Simulation summary

1. Te2Zr (R-3m), uniaxially strained by +2.4% along [11-20]: r²SCAN+D3(BJ) mean atomic volume 32.4 Å3/atom
2. Ba2Se3 (I4_1md): r2SCAN (remark: without LO-TO splitting) highest Γ-point phonon frequency 264 cm-1
3. Au2Y (I4/mmm), cell parameters taken from HfAu2: LDA elastic stiffness coefficient c13 171.4 GPa, elastic stiffness coefficient c33 382.3 GPa, elastic stiffness coefficient c44 77.30 GPa, ν_VRH 0.366
4. AlBGa4Sb6 (P3m1): r2SCAN lowest optical phonon frequency at Γ (imaginary shown as negative) 31.89 cm-1
5. Ag3Al (Cmmm), cell parameters taken from Zn3Al: PBEsol lowest optical phonon frequency at Γ (imaginary shown as negative) 53.63 cm-1, λ 0.246, average distance an electron travels between collisions at room temperature 21.42 nm
6. AsCaMg2Sb (P3m1): PBEsol elastic stiffness coefficient c33 77.10 GPa, elastic stiffness coefficient c44 35.49 GPa, ν_VRH 0.228, longitudinal acoustic velocity (polycrystalline average) 4.878 km s⁻¹, transverse wave speed cT in a polycrystalline solid 2.896 km s⁻¹, θD from elastic constants 324.9 K
7. AlB2GaP4 (Amm2), under biaxial strain of -3% in the (001) plane, other dimensions fixed: PET-MAD-S 1.6 (machine-learned potential) energy relative to the unstrained structure 23.59 meV atom⁻¹, average in-plane normal stress (+ tensile, − compressive) -8.630 GPa
8. α-N (Pa-3), under an applied pressure of 1.5 GPa: HSE06+D3 theoretical lowest direct bandgap 9.272 eV [observed: N2 (Pa-3): optical gap = 8.5 eV (film, 6 K, VUV absorption)]
9. La2MnZnN (P4/mmm): PET-OMat-S (machine-learned potential) mean atomic volume 20.5 Å3/atom
10. La2WN4 (Fddd): PBEsol static dielectric constant 21.0
11. AuGe2NiY (I-4m2): PBEsol elastic stiffness coefficient c33 201.3 GPa, elastic stiffness coefficient c44 44.25 GPa, orientationally averaged unscreened plasma frequency 4.970 eV, Drude ħω_p (ab-plane component) 4.362 eV, unscreened plasma frequency along c 6.003 eV, (ρλ)_avg over directions 13.16 10⁻¹⁶ Ω m²
12. B2BeC2 (Pnnm): HSE06 mean atomic volume 7.4 Å3/atom
13. Pb4SnTe5 (R-3m), -2% biaxial strain in the (0001) plane: MACE-MPA-0 (machine-learned potential) (remark: without LO-TO splitting) highest Γ-point phonon frequency 142 cm-1
14. OSSrZn (P6_3mc): PET-MAD-S 1.6 (machine-learned potential) mean atomic volume 19.1 Å3/atom
15. CCr2N2Ti (P3m1): PBEsol mean atomic volume 8.5 Å3/atom
16. Zr2VMo (Fm-3m): HSE06 (remark: not the ground state; doubtful) lowest optical phonon frequency at Γ (imaginary shown as negative) 164.0 cm-1
17. CoHfNiTa (Amm2): LDA mean density of states in a window of roughly ±0.2 eV centred on EF 0.507 states/eV per atom, average band velocity magnitude at EF 3.181 10⁵ m/s
18. Ge2NbSb2Zr (P4mm), under biaxial strain of -3% in the (001) plane, other dimensions fixed: r2SCAN mean density of states in a window of roughly ±0.2 eV centred on EF 0.255 states/eV per atom, energy relative to the unstrained structure 33.75 meV atom⁻¹, average in-plane normal stress (+ tensile, − compressive) -9.632 GPa
19. Cu2CdSiSTe2Se (Cm), +3.6% shear strain between [100] and [010]: LDA energy relative to the unstrained structure 1.462 meV atom⁻¹, τ 0.564 GPa
20. RbLi2CuS2 (I4/mmm): DD-r²SCANH theoretical lowest direct bandgap 5.236 eV
21. Rb2Na4Ag2SO3 (Pm): LDA mean atomic volume 19.8 Å3/atom
22. Fe4HfRu (F-43m): AM05 magnetic moment per atom 1.66 μB/atom
23. Cd4Se5TeZn2 (Cm): PBEsol conduction-band effective mass 0.06 m_e
24. ordered GeS0.5Te0.5 (Cm): LDA mean atomic volume 22.3 Å3/atom